DFT results

crystal  space group  case  measured  method  remark  result
V2CP2  C2/m  -  -  rVV10  -  lowest optical phonon at the zone centre (negative if imaginary) 120.2 cm⁻¹
full-Heusler AlCo2Mn  -  (001) biaxial strain, ε = +0.8%  -  r²SCAN+rVV10  -  volume 11.3 Å³ per atom
SnGe5S2Te4  Cm  +2% uniaxial strain along [100]  -  rev-vdW-DF2  -  theoretical smallest direct gap 0.378 eV
Rb2H2Te  C2/c  -  -  mBEEF  doubtful  hole mass (harmonic mean over directions) 3.768 m_e
MgNaAgSnS4  I-4  +1.6% uniaxial strain along [001]  -  DD-RSH-CAM  -  theoretical smallest direct gap 3.348 eV
trititanium aluminide  Pm-3m  in the unit cell of Ti3In  -  WC  doubtful  mean Fermi velocity 1.525 10⁵ m/s
barium indium oxide  P4/mmm  -  Ba2In2O5 (Ima2): volume = 16.97 Å³/atom (diffraction)  r²SCAN  -  volume 16.5 Å³ per atom
CaPb2Br5Cl  Cm  -  -  r²SCAN  without LO-TO splitting  highest zone-center phonon frequency 227 cm⁻¹